DFT results

| Formula | Space group | System | Method | Remark | Result | experiment |
|---|---|---|---|---|---|---|
| PuOsB4 | No. 65 | - | DFT-LDA | not the ground state | density of states N(E) averaged over approximately EF ± 0.4 eV 0.899 states/eV per atom; spin polarization near EF 70.64 %; largest atomic spin magnetic moment 4.181 μB | - |
| Ni2As | No. 225 | Ga on the As site, 12.5% Ga | r2SCAN meta-GGA | - | unit-cell parameter a 5.419 angstrom; average nearest-neighbor distance at the 8-coordinate dopant site 2.377 angstrom; relative change in volume per atom -0.091 % | - |
| Ba6Cu3Al2Ga19 | No. 3 | far pair | N12 | doubtful | density of states N(E) averaged over approximately EF ± 0.4 eV 0.357 states/eV per atom | - |
| α-CaAlF5 | - | - | HSE06 hybrid DFT | - | calculated energy band gap 9.53 eV | - |
| Sr2MnTe2F2 | No. 115 | Cu on the Mn site, 1 in 4 | HSE06 hybrid DFT | - | calculated width of the largest electronic gap close to EF 2.132 eV; calculated E_LUMO − E_HOMO 0.000 eV; net μ_spin per cell 4 μB; largest atomic spin magnetic moment 4.553 μB | - |
| SrTe | No. 194 | (10-10) facet, 11.9 Å film | GW (G0W0@r²SCAN) | - | calculated minimum direct band gap 3.601 eV | bulk SrTe (Fm-3m): smallest direct gap 3.6 eV (optical spectroscopy) |
| Ca3ZnAl3Sn2 | No. 157 | Sb on the Sn site, 1 in 12 | PET-MAD-S 1.6 (machine-learned potential) | - | ΔE_sub -0.56 eV | - |
| RbInAs | No. 12 | Ge on the In site, 1 in 12 | HSE06 hybrid DFT | - | calculated width of the largest electronic gap close to EF 0.434 eV; calculated E_LUMO − E_HOMO 0.000 eV | - |
| D019 Co3Pt | - | (0001) facet, 8.2 Å film | r2SCAN meta-GGA | - | work function 4.92 eV | - |
| Ga3Al2PSb4 | No. 160 | (11-20) facet, 4.2 Å film | HISS+SOC | doubtful: this k-mesh is coarse for a metal | CBM depth below vacuum 3.63 eV | - |
| Zr3NbAl2C2 | No. 156 | (11-20) facet, 4.8 Å film | HSE06 hybrid DFT | - | density of states N(E) averaged over approximately EF ± 0.2 eV 0.417 states/eV per atom | - |
| Cu3IrIn8 | No. 221 | - | DFT (PBEsol) | - | mean atomic volume 20.6 Å³/atom | - |